| crystal | space group | theory | formation enthalpy [eV per atom] | measured |
|---|---|---|---|---|
| Zr2MnAl3 | P6_3/mmc | r2SCAN | -0.54 | - |
| germanium monotelluride (GeTe) | R-3m | r²SCAN+rVV10 | -0.07 | GeTe (R3m): formation enthalpy -33.5 kJ/mol |
| HgTcF6 | C2/m | r²SCAN+rVV10 | -2.13 | - |
| SrAg6Zn2 | P4/mmm | r2SCAN | -0.11 | - |
| Sb4PTe7 | P-3m1 | r²SCAN+rVV10 | -0.02 | - |
| Na2CrCl2F2 | P-1 | r²SCAN+U | -2.34 | - |
| Bi2WO6 | P42/mnm | r2SCAN | -1.72 | Bi2WO6 (Pca21): formation enthalpy -1441 kJ/mol (oxide-melt solution calorimetry) |
| AgCu2F4 | C2/c | r2SCAN | -1.44 | - |
| stannous oxide (SnO) | P2_12_12_1 | r2SCAN | -1.29 | SnO (romarchite, P4/nmm): formation enthalpy -285.8 kJ/mol |
| SrCm2O4 | Cmcm | r2SCAN | -3.31 | - |
| La2PdCuSi2 | P-6m2 | r2SCAN | -0.82 | - |
| Na2Ti(BO3)2 | C2/m | r2SCAN | -2.68 | - |
| Au3Cd | I4/mmm | r2SCAN | -0.16 | - |
| CaCuAu4Al2 | R-3m | r2SCAN | -0.45 | - |
| BaCuRuF7 | Cc | r2SCAN | -2.58 | - |
| PtAg5 | Cm | r2SCAN | -0.01 | - |
| V2WMn | F-43m | r2SCAN | -0.03 | - |
| Ba4PdTi2O10 | Cmce | r2SCAN | -2.87 | - |
| Sc4Ag2In5 | P2/m | r2SCAN | -0.41 | - |
| HfZrBi | I4mm | r2SCAN | -0.27 | - |
| ZnPuF5 | C2/c | r²SCAN+U | -3.44 | - |
| Cs2Rb2ZnBi2 | R-3m | r²SCAN+rVV10 | -0.48 | - |
| β-uranium(V,VI) oxide | - | r²SCAN+U | -3.37 | U3O8 (Amm2): formation enthalpy -3536 kJ/mol (298 K, combustion calorimetry) |
| Co2PuBr8 | C2/m | r²SCAN+U+rVV10 | -0.99 | - |
| Rb3Al2P3 | P21/m | r²SCAN+rVV10 | -0.73 | - |
| sodium β-alumina (NaAl11O17) | R3m | r2SCAN | -3.22 | - |
| Eu2Ni12P7 | P-6 | r2SCAN | -0.73 | - |
| RbLiHg2Cl6 | R-3 | r²SCAN+rVV10 | -1.37 | - |
| Ca8Bi5Sb | I-4 | r²SCAN+rVV10 | -1.06 | - |
| BaPt6Sb4 | I-42m | r2SCAN | -0.50 | - |
| Ba3Ag2Ga2 | C2/m | r2SCAN | -0.35 | - |
| Na2BiNpO6 | P21/c | r2SCAN | -2.15 | - |